r2SCAN meta-GGA run on alpha-Bi2O3 [P21/c, monoclinic] finished: total magnetic moment per atom = 0.00 μB per atom
r2SCAN meta-GGA run on Y2SrO4 [Pnma, orthorhombic] (remark: without LO-TO splitting) finished: highest optical phonon frequency at Γ = 617 cm⁻¹
r2SCAN, harmonic run on LiPdH [P4/mmm], element: H finished: RMS displacement of H along one axis at 298 K (r2SCAN) = 0.185 Å
r2SCAN+rVV10 run on W2CuYO8 [P-1, triclinic] finished: formation energy per atom = -2.49 eV/atom
r2SCAN+D4 run on SbBr2 [C2/m, monoclinic] finished: formation energy per atom = -0.53 eV/atom
r2SCAN meta-GGA run on ZrYB4 [P6/mmm, hexagonal] finished: average volume per atom = 11.1 Å³ per atom
HSE06 hybrid DFT run on Bi2S3 [R-3m, rhombohedral] finished: calculated band-gap energy = 1.29 eV; vs experiment: Bi2S3 (Pnma): band gap = 1.33 eV
r2SCAN+rVV10 run on Rb2Te2 [Pbam] finished: total magnetic moment per atom = 0.00 μB per atom
r2SCAN meta-GGA run on CsKO [P21/c] finished: total magnetic moment per atom = 0.00 μB per atom
r2SCAN with independent particles and HSE06's gap, where absorption reaches 1 per μm run on rock-salt SrTe [Fm-3m] (remark: by direct transitions alone, 0.80 eV above the indirect gap) finished: optical absorption edge taken at α = 1 μm⁻¹ = 3.30 eV
r2SCAN+rVV10 run on ThTeSe [Pnma, orthorhombic] finished: total magnetic moment per atom = 0.00 μB per atom
r2SCAN meta-GGA run on nevskite (BiSe) finished: average volume per atom = 31.3 Å³ per atom; vs experiment: BiSe (Fm-3m): volume = 26.87 Å³/atom (diffraction)